Simulation summary

compound; symmetry; system; theory; remark; result; lab value
KRbPdH2; Cmcm; -; DFT (r2SCAN); -; static dielectric constant 9.0; -
Mg2PbSe4; I-42m; -; MS-PBEl; -; orientationally averaged effective hole mass (harmonic average) 0.562 m_e; -
AuCa2Pd; Fm-3m; -; DFT-PBEsol; -; "EPC constant λ 0.320; 300 K electron mean free path 11.38 nm"; -
AlGa6N7; I-4m2; -; PET-OMat-S (machine-learned potential); -; E_form -0.65 eV/atom; -
GaInS2; P2_1/m; under biaxial strain of +2.4% in the (010) plane, other dimensions fixed; TASK; -; calculated band-gap energy 1.86 eV; -
BiSeBr (bismuth selenide bromide); P2_1/m; -; PBEsol+D3(BJ); -; volume 29.6 Å³/atom; -
Ba2CaB2O6; R-3m; -; DFT (r2SCAN); -; orientationally averaged effective hole mass (harmonic average) 1.606 m_e; -
TaAs (tantalum monoarsenide); I4_1md; -; HSE12s; -; volume 17.1 Å³/atom; -
Zr2N; Pnnm; -; LAK; -; E_form -1.32 eV/atom; -
Na4H2O2BrCl; Pm; -; DFT (r2SCAN); -; "ω_max(Γ) of the simulation cell 3771 cm⁻¹; mixing energy relative to Na2HOBr and Na2HOCl in the P21/m structure 3.327 meV atom⁻¹"; -
chalcopyrite silver gallium disulfide; -; -; hybrid DFT (HSE06); -; calculated band-gap energy 2.23 eV; band gap = 2.7 eV (300 K, thermal gap)
Ir2O8TaV; Immm; under biaxial strain of +0.5% in the (001) plane; DFT-PBEsol; -; lowest zone-center optical phonon frequency (negative if imaginary) 42.03 cm⁻¹; -
GeHf2; I4/mcm; under biaxial strain of -1% in the (001) plane; HISS; -; calculated band-gap energy 0.00 eV; unstrained GeHf2 (I4/mcm): band gap = 0 eV (metallic, no gap)
SrTa2O6 (strontium metatantalate); P-31m; -; hybrid DFT (HSE06); -; calculated band-gap energy 5.53 eV; SrTa2O6 (Pnma): band gap = 4.4 eV (powder, diffuse-reflection absorption spectroscopy)
LaAlSi; P-6m2; on the lattice of LaAlGe; MACE-MPA-0 (machine-learned potential); without LO-TO splitting; highest Γ-point phonon frequency 380 cm⁻¹; unstrained LaAlSi (body-centered tetragonal, LaPtGe-type, I41md): highest zone-centre phonon = 422 cm⁻¹ (single crystal, 300 K, polarized Raman spectroscopy)
Ca2InO6Sb; C2/m; -; DFT-PBEsol; -; calculated Eg (direct) 2.428 eV; Ca2InO6Sb (P21/c): band gap = 4.5 eV (powder, diffuse reflectance)
Cd2Co6InSc3; C2/m; -; DFT-PBEsol; -; bulk modulus K 142 GPa; -
Al4AsSb3; P3m1; uniaxial strain ∥ [0001]: -1.5%; PBE0; -; calculated band-gap energy 1.53 eV; -
LiTcF6; Fm-3m; -; SevenNet-0 (machine-learned potential); -; "Hill shear modulus 6.08 GPa; E_Hill 17.01 GPa; elastic modulus C11 30.04 GPa; elastic modulus C12 27.22 GPa; elastic modulus C44 14.20 GPa; ν_VRH 0.399"; -
CdCu2HfSe2Te2; Fmm2; under biaxial strain of +1% in the (001) plane; DFT-PBEsol; -; lowest zone-center optical phonon frequency (negative if imaginary) 35.25 cm⁻¹; -
B3InP4; P-4m2; -; hybrid DFT (HSE06); -; calculated band-gap energy 0.67 eV; -
CdF6Si; R-3; under biaxial strain of +2% in the (10-10) plane; DD-PBE0; -; calculated Eg (direct) 11.58 eV; -
CrNb5; Cmmm; -; PET-OMat-S (machine-learned potential); -; volume 17.3 Å³/atom; -
CaClI; C2/m; uniaxial strain ∥ [001]: +3%; LDA (VWN); -; calculated band-gap energy 3.93 eV; -
chalcopyrite magnesium silicon nitride; I-42d; -; WC; -; calculated band-gap energy 3.37 eV; MgSiN2 (wurtzite-type superstructure, orthorhombic, Pna21): band gap = 5.6 eV (powder, X-ray absorption and emission spectroscopy)
Ag2CuMg; Pmm2; -; HSE03; -; lowest zone-center optical phonon frequency (negative if imaginary) 96.77 cm⁻¹; -
Hg4S5Se3Zn4; P1; -; DFT (r2SCAN); -; "mass per unit volume 6.388 g cm⁻³; average distance from each atom to its closest neighbor 2.412 Å; lattice parameter a 6.642 Å; unit-cell edge length b 7.038 Å; lattice constant c 8.126 Å; average distance from S to its 4 nearest neighbors 2.455 Å"; -
CaSiF6 (calcium fluosilicate); Fm-3m; -; DFT (r2SCAN); doubtful; orientationally averaged effective hole mass (harmonic average) 4.828 m_e; -
ZrSe3 (zirconium triselenide); P2_1/m; uniaxial strain ∥ [010]: -2%; GFN1-xTB (tight binding); -; volume 21.8 Å³/atom; unstrained ZrSe3 (P21/m): volume = 23.89 Å³/atom (diffraction)
K2HgSiS4; I-42m; -; PET-OMat-S (machine-learned potential); -; lowest zone-center optical phonon frequency (negative if imaginary) 15.08 cm⁻¹; -
V9Ti2Re; Cmmm; +2% biaxial strain in the (010) plane; DFT (r2SCAN); -; "longest V bond length in the first coordination shell 3.252 Å; ε⊥ (normal to the (010) plane) -2.676 %"; -
AgBr4I2Na2Y; P1; -; DFT-PBEsol; -; static dielectric constant 7.7; -